First-principles data

PET-MAD-S 1.6 (machine-learned potential) gives CrB-type nickel monoboride (-1.5% uniaxial deformation along [001]) a cell volume per atom of 8 A^3/atom. In the lab, unstrained NiB (Cmcm) shows a volume of 8.02 Å³/atom (diffraction). PET-OMat-S (machine-learned potential) gives aluminum orthotantalate in P2/c, no. 13 (external pressure of 5 GPa) a cell volume per atom of 10 A^3/atom. Experiment gives AlTaO4 (C2/m) at ambient pressure a volume of 11.73 Å³/atom (diffraction). PBEsol gives Ga3Al2InSb6 in Cm, no. 8 a cell volume per atom of 23 A^3/atom. PBE gives cubic gallium(III) antimonide a cell volume per atom of 30 A^3/atom.